Calculated properties

trigonal CuLaMgP2 (P3m1) was studied in r²SCAN, where its bulk modulus B equals 82 GPa. Within GGA-PBEsol, tetragonal Al2ZnZr3 (P4/mmm) is found to have a bulk modulus B of 110 GPa. hexagonal RbBC (P6_3/mmc) was studied in GGA-PBEsol, where its bulk modulus B equals 122 GPa. tetragonal FeCoScGe2 (I-4m2) was studied in MACE-MPA-0 (machine-learned potential), where its bulk modulus B equals 126 GPa. trigonal BeSrSbH (P3m1) was studied in LDA, where its bulk modulus B equals 58 GPa. Within GFN1-xTB (tight binding), orthorhombic ZnPb3SeTe3 (Amm2) (remark: doubtful: it relaxed to a cell whose proportions differ from the given one's by over 8%) is found to have a bulk modulus B of 55 GPa. Within r²SCAN+rVV10, tetragonal AlZn3 (I4/mmm) is found to have a bulk modulus B of 92 GPa. cubic CrMoTa2 (Fm-3m) was studied in GGA-PBEsol, where its bulk modulus B equals 239 GPa. monoclinic NiMo (P2_1/m) was studied in r²SCAN, where its bulk modulus B equals 258 GPa. Ga7As5Sb2 (I-4m2) was studied in GGA-PBEsol, where its bulk modulus B equals 63 GPa. Within GGA-PBEsol, rutile SnO2 (P4_2/mnm) is found to have a bulk modulus B of 191 GPa. As measured, it has a bulk modulus of 212.3 GPa (single crystal, 298 K, ultrasonic pulse superposition). orthorhombic InAl3AsBi3 (Amm2) was studied in GGA-PBEsol, where its bulk modulus B equals 46 GPa. rhombohedral PbSrSSe (R3m) was studied in PET-OMAD-S (machine-learned potential), where its bulk modulus B equals 49 GPa. hexagonal K4Na2AsBi (P-6m2) was studied in GGA-PBEsol, where its bulk modulus B equals 15 GPa. cubic V3Te (Pm-3n) was studied in LDA, where its bulk modulus B equals 207 GPa. hexagonal SrSi2 (P6_3mc) was studied in SOGGA, where its bulk modulus B equals 63 GPa. In experiments on SrSi2 (SrSi2 type, P4332), the bulk modulus is 50.3 GPa. trigonal Al2AuNi (P3m1) was studied in HSE, where its bulk modulus B equals 119 GPa. Within GFN1-xTB (tight binding), orthorhombic Sn2Ge5C (Cmm2) is found to have a bulk modulus B of 74 GPa. Within HSE, ScZrGa4 (F-43m) is found to have a bulk modulus B of 107 GPa. Within GGA-PBEsol, tetragonal Al2ScN3 (I-4m2) is found to have a bulk modulus B of 179 GPa. orthorhombic BiAg4K2As (Pmm2) was studied in GGA-PBEsol, where its bulk modulus B equals 22 GPa. tetragonal Ir2BaAs2 (I4/mmm) was studied in GGA-PBEsol, where its bulk modulus B equals 96 GPa. tetragonal CuNiZr4 (P4/mmm) was studied in GGA-PBEsol, where its bulk modulus B equals 124 GPa. tetragonal RhZrHf2 (P4/mmm) was studied in PET-OMAD-S (machine-learned potential), where its bulk modulus B equals 119 GPa. tetragonal Al4Ti2Sc (I4/mmm) was studied in GGA-PBEsol, where its bulk modulus B equals 104 GPa. Within HSE06+D3(BJ), monoclinic NbOIBr2 (C2) is found to have a bulk modulus B of 19 GPa. rock-salt BaO (Fm-3m) was studied in r²SCAN, where its bulk modulus B equals 76 GPa. As measured, BaO (Fm-3m) has a bulk modulus of 70.7 GPa (298 K, adiabatic). tetragonal Zn3HfTi2 (P4/mmm) was studied in GGA-PBEsol, where its bulk modulus B equals 127 GPa. RbKS (F-43m) was studied in GGA-PBEsol, where its bulk modulus B equals 19 GPa. tetragonal AgScY (I4mm) was studied in HSEsol, where its bulk modulus B equals 66 GPa. trigonal Cu2RhMg3 (P-3m1) was studied in GGA-PBEsol, where its bulk modulus B equals 92 GPa. Within GGA-PBEsol, SrFe2Sb2 (P-3m1) is found to have a bulk modulus B of 60 GPa.